DFT results

monoclinic SbSeOF7 (P2_1/m) was studied in r²SCAN+D4, where its volume equals 15 Å³ per atom.
Within r2SCAN meta-GGA, LaOs2O6 (P21/m) is found to have a formation energy of -1.9 eV per atom.
orthorhombic NiFeMnH3 (Cmmm) was studied in r2SCAN meta-GGA, where its formation energy equals 0.0 eV per atom.
tetragonal lithium bisulfide (P4_122) was studied in r2SCAN meta-GGA, where its density equals 1.41 g/cm³, its energy above competing phases equals -29 meV/atom and its cohesive energy equals 3.16 eV/atom. In experiments on LiHS (P42/mmc), the density is 1.38 g/cm³.
Within r²SCAN+U, cubic Co2KF6 (F-43m) is found to have a magnetic moment of 0.1 μB per atom.
tetragonal TaTiSb (I4/mmm) was studied in DFT (PBE), where its volume equals 20 Å³ per atom.
Within rev-vdW-DF2, Na2RhH2 (I4/mmm) is found to have a formation energy of -0.1 eV per atom.
Within r2SCAN meta-GGA, Sr2FeRhO6 (R-3m) is found to have a density of 5.78 g/cm³, an energy above competing phases of 32 meV/atom, a cohesive energy of 5.11 eV/atom and a states at Fermi level of 0.26 per eV per atom.
Within r2SCAN meta-GGA, tetragonal LaKSe2 (P4/mmm) (spin-restricted) is found to have a formation energy of -1.9 eV per atom.
palmierite-type strontium orthovanadate was studied in r²SCAN+D3, where its density equals 4.54 g/cm³ and its energy above competing phases equals -107 meV/atom.
Within HSE06 hybrid DFT, rhombohedral ThTeSe (R-3m) is found to have a theoretical least direct gap of 2.50 eV.
Within evGW0 from r²SCAN, tetragonal anhydrous calcium sulfate (I4_1/amd) is found to have a least direct gap by evGW0 of 10.22 eV.
Within DFT (PBE), orthorhombic RhScSi (Pnma) is found to have a volume of 16 Å³ per atom.
triclinic Sn2PbF6 (P-1) was studied in r²SCAN+rVV10, where its formation energy equals -2.5 eV per atom.
Within HSEsol, CsBa2BiCl2 (P-3m1) is found to have a magnetic moment of 0.0 μB per atom.
orthorhombic chromium disilicide (Fddd) was studied in r2SCAN meta-GGA, where its bulk modulus equals 216 GPa. In experiments on CrSi2 (P6222), the bulk modulus is 172 GPa (single crystal).